Simulation summary

1. Ba₂ZnWSe₆ (space group Fm3̄m): GGA-PBEsol volume per atom 25.3 Å^3/atom
2. WS₂ (tungsten disulfide) (space group R3̄m): optB86b-vdW volume per atom 17.8 Å^3/atom; vs measured: WS2 (R3m): volume 17.74 Å³/atom (diffraction)
3. V3C2N (space group Immm), +1.5% biaxial strain in the (001) plane: MACE-MPA-0 (machine-learned potential) volume per atom 9.1 Å^3/atom
4. wurtzite CdS (space group P63mc), +1% uniaxial strain along [0001]: LDA volume per atom 24.5 Å^3/atom; vs measured: unstrained CdS (P63mc): volume 25.12 Å³/atom (diffraction)
5. WTi₂C₃ (space group Cm): HSE06 volume per atom 10.5 Å^3/atom
6. Nb3Au (space group Pm-3n): LDA volume per atom 17.2 Å^3/atom; vs measured: volume 17.73 Å³/atom (diffraction)
7. Zr2Pt2GaAs (space group I-42d): PET-OMat-S (machine-learned potential) volume per atom 20.0 Å^3/atom
8. CrO (chromium(II) oxide) (space group P4₂/mmc): LDA+U (remark: not the ground state; doubtful) volume per atom 11.8 Å^3/atom
9. Ti₂VMoN₂ (space group Imm2), uniaxially strained by -3% along [001]: r²SCAN volume per atom 11.7 Å^3/atom
10. Sn₂Ge₄SiC (space group Fmm2): vdW-DF2 volume per atom 24.9 Å^3/atom
11. TlOCl (thallium oxychloride) (space group Pmmn): PET-OMat-S+D3(BJ) (machine-learned potential) volume per atom 21.4 Å^3/atom
12. Al₄N₃Sb (space group P3m1), external pressure of 3 GPa: r²SCAN volume per atom 13.9 Å^3/atom
13. Bi₄As₂Se₃O (space group Cm): MACE-MPA-0 (machine-learned potential) volume per atom 27.9 Å^3/atom
14. Au₂GeSSe₂ (space group Cmc2₁): r²SCAN volume per atom 27.4 Å^3/atom
15. BaCaCdP2 (space group Cmc21): GGA-PBEsol volume per atom 25.6 Å^3/atom
16. TiAgZn2 (space group Fm-3m): r2SCAN+SOC volume per atom 15.1 Å^3/atom
17. Cr3Si-type Ti₃Hg: HSE06 volume per atom 17.2 Å^3/atom; vs measured: volume 17.44 Å³/atom (diffraction)
18. NaBeAs (space group P4/nmm): r2SCANh volume per atom 17.1 Å^3/atom; vs measured: NaBeAs (P63/mmc): volume 18.85 Å³/atom (diffraction)
19. Ti₃Zn₆Si₂Ge (space group C2/m): r2SCAN+D3(BJ)-ATM volume per atom 14.1 Å^3/atom
20. Ga₃AlBi₃N (space group Pmm2): PET-OMat-S (machine-learned potential) volume per atom 25.1 Å^3/atom
21. BaSr (space group Pm-3m): HSE06 volume per atom 62.0 Å^3/atom
22. Ag₂PbBr₄ (space group C2/m), +0.75% (010) biaxial strain: MACE-MPA-0 (machine-learned potential) volume per atom 35.4 Å^3/atom
23. orthorhombic lead chloride, external pressure of 2 GPa: LDA volume per atom 23.2 Å^3/atom; vs measured: PbCl2 (Pnma) at ambient pressure: volume 25.91 Å³/atom (diffraction)
24. Nb₃Se₂Te₄ (space group P3m1): optB88-vdW volume per atom 27.4 Å^3/atom
25. Ag2GaBO4 (space group I-4): r²SCAN volume per atom 11.2 Å^3/atom
26. CdZrCu₄ (space group F4̄3m): WC volume per atom 14.1 Å^3/atom
27. TaCuGeSi (space group P4/nmm): r²SCAN volume per atom 14.5 Å^3/atom
28. Sr₂PtAu (space group Amm2): r²SCAN volume per atom 27.8 Å^3/atom
29. AlVO₄ (aluminum vanadate) (space group Cmcm): PET-MAD-S 1.6 (machine-learned potential) volume per atom 10.8 Å^3/atom
30. KCaYF₆ (space group P6̄): GGA-PBEsol volume per atom 13.0 Å^3/atom
31. TaTe₂H (space group R3m): HSE06+D3 volume per atom 20.1 Å^3/atom
32. LaAg₂Al₃ (space group P6/mmm): PET-OMAD-S (machine-learned potential) volume per atom 19.4 Å^3/atom